Simulation summary

Experiment gives AlF3 (R-3c) a bulk modulus of 53.06 GPa (powder, 295 K, diamond-anvil X-ray diffraction). PBEsol gives alpha-aluminium trifluoride (R-3c) a bulk modulus of 38 GPa. PBEsol gives AgCuAl (P3m1) (+6.75% shear strain between [1-100] and [11-20]) a mean Fermi velocity of 9.184 10⁵ m/s, an energy relative to the unstrained cell of 8.511 meV/atom and a shear stress of 2.633 GPa. Measurements on NbN (P63/mmc) find a volume of 10.55 Å³/atom (diffraction). PBE gives δ′-NbN (P63/mmc) a volume of 11 Å³/atom. When BN (hexagonal layered (h-BN), P63/mmc) at ambient pressure is measured, the highest zone-centre phonon is 1365 cm⁻¹ (powder, Raman spectroscopy). LDA gives w-BN (P63mc) (at 8 GPa) (remark: without LO-TO splitting) a highest zone-center phonon of 1148 cm-1. PBE gives Zr3Ti3CrN7 (Cm) a calculated band gap of 0.0 eV. Measurements on unstrained Cu2ZnSnS4 (I-4) find a volume of 20.02 Å³/atom (293 K, diffraction). PET-MAD-S 1.6 (machine-learned potential) gives kesterite-type copper zinc tin sulphide (-0.8% uniaxial strain along [001]) a volume of 20 Å³/atom. r2SCAN gives MgCdZn2S4 (P3m1) (P3m1 order with 10% unlike pairs) a formation energy of -1.1 eV/atom. PBE+U gives GdReB4 (Pbam) a formation energy of -0.5 eV/atom.